C6H4Cl2O2S (P21/c): calculated and measured properties

### Volume
| source | value | notes |
|---|---|---|
| experiment | 13.46 Å³/atom | 298 K, diffraction |
| experiment | 13.02 Å³/atom | 100 K, diffraction |
| r2SCAN+rVV10 | 12.54 Å³/atom | calculated |